First-principles data

In3SbAs2 [P3m1] / PBEsol (remark: doubtful: the k-mesh, or the interpolation on it, may be too coarse) / shear modulus (Hill average): 20.84 GPa / Young's modulus (Hill average): 54.91 GPa / elastic constant C11: 79.65 GPa / elastic constant C12: 40.63 GPa / Poisson's ratio (Hill average): 0.317 / Vickers hardness (empirical estimate): 3.147 GPa
W2MoN3 [Amm2], +1.5% isotropic strain within the (010) plane / BLYP / volume: 11.0 Å³/atom
TiMo3 [Cmmm] / PBEsol / volume: 15.4 Å³/atom
In4Al2N3Sb3 [Cm] / PET-OMat-S (machine-learned potential) / formation energy: -0.18 eV/atom
MgScSe2I [I-4m2], pressure: 1.5 GPa / PBEsol (remark: without LO-TO splitting) / highest zone-center phonon: 309 cm-1
Ag3In4Sn [Pm] / PET-OMat-S (machine-learned potential) / shear modulus (Hill average): 8.34 GPa / Young's modulus (Hill average): 23.56 GPa
CdZn2O3 [Imm2], +1.5% (100) biaxial strain, out-of-plane dimension fixed / PBE (remark: doubtful) / energy relative to the unstrained cell: 4.627 meV/atom
HfZr2GeO8 [P-4m2] / SevenNet-0 (machine-learned potential) / formation energy: -2.83 eV/atom
Co2PdNiP2 [P-62m] / PBE / density: 8.080 g/cm³ / mean distance to the nearest neighbour: 2.282 Å / lattice constant a: 6.136 Å / lattice constant c: 6.521 Å / mean distance from the Pd site to its 12 nearest neighbours: 2.642 Å
AlBN2 [P3m1] / r²SCAN / calculated smallest direct gap: 5.650 eV
gray As [R-3m], under uniaxial strain of -1.2% in the [1-100] direction / LDA / volume: 20.4 Å³/atom [measured: unstrained As (R-3m): volume 21.53 Å³/atom (diffraction)]
spinel Na2WO4 / PBEsol (remark: doubtful: it includes the strain energy of another functional's geometry) / formation energy: -2.17 eV/atom [measured: formation enthalpy -1542 kJ/mol (298 K, Kubaschewski's thermochemical tables)]
ZrPtS4 [P2/m], -3% isotropic strain within the (100) plane / LDA (remark: doubtful: the gap is so narrow that the bands may be inverted) / hole mass (harmonic mean over directions): 0.471 m_e
ZrTi2Si2Ge [Cmmm], ε = +1.5% along [100], all other strain components zero / rev-vdW-DF2 / density of states within about 0.2 eV of the Fermi level: 0.553 states/eV per atom / energy relative to the unstrained cell: 2.481 meV/atom / uniaxial stress, positive in tension: 3.152 GPa
Ga3NPAs [P3m1], +2.4% isotropic strain within the (11-20) plane / PET-OMAD-S (machine-learned potential) / volume: 18.3 Å³/atom
Sb4Ga3BN8 [Pm] / PBE / density: 5.503 g/cm³ / mean distance to the nearest neighbour: 1.901 Å / lattice constant a: 5.498 Å / lattice constant b: 3.196 Å / lattice constant c: 14.18 Å / β of the conventional cell: 97.26 °